{"formula": "SrCs4H6", "sg": "R-3c, No. 167", "xc": "an estimate of Ce³⁺'s light (PBEsol ΔSCF and a learned potential's force constants, scaled to measurement)", "predicted energy of the 5d–4f luminescence of Ce³⁺ [eV]": 1.93}